Task: estimate the r2SCAN+rVV10 result for LiSrSeBr [No. 166].
Answer: average volume per atom 27.8 Å³/atom

Q: What does r²SCAN give for SrPt2In5 [Immm]?
A: The average volume per atom is 23.6 Å³/atom.

Q: What does r2SCAN+U give for Cu3(TeO3)Cl3 [No. 2]?
A: The average volume per atom is 17.5 Å³/atom.

Task: estimate the r2SCAN+rVV10 result for the rubidium thulium neptunium sulfide Rb2Tm2NpS6 [No. 12].
Answer: average volume per atom 28.6 Å³/atom

Task: estimate the r2SCAN+rVV10 result for Sb2C4O5F12 [No. 15].
Answer: average volume per atom 13.5 Å³/atom
Experiment gives it a volume of 14.76 Å³/atom (diffraction).

Q: What does r²SCAN give for intermetallic Zr4RuCu [No. 123]?
A: The average volume per atom is 19.3 Å³/atom.

Task: estimate the r²SCAN result for intermetallic Ni3Au2In2 [No. 166].
Answer: average volume per atom 15.7 Å³/atom

Task: estimate the r²SCAN result for intermetallic Co3Sn2 [No. 166].
Answer: average volume per atom 15.8 Å³/atom

Q: What does r2SCAN+rVV10 give for AuGaTe [P21/c]?
A: The average volume per atom is 25.0 Å³/atom.

Q: What does r²SCAN give for Hf15In4Al [P4/mmm]?
A: The average volume per atom is 21.2 Å³/atom.

Q: What does r²SCAN give for calcite-type SrCO3 [R-3c]?
A: The average volume per atom is 14.4 Å³/atom.
Experiment gives SrCO3 (Pnma) a volume of 12.76 Å³/atom (diffraction).

Q: What does r2SCAN+rVV10 give for the lithium thallium ruthenium chloride LiTl2RuCl6 [No. 164]?
A: The average volume per atom is 23.8 Å³/atom.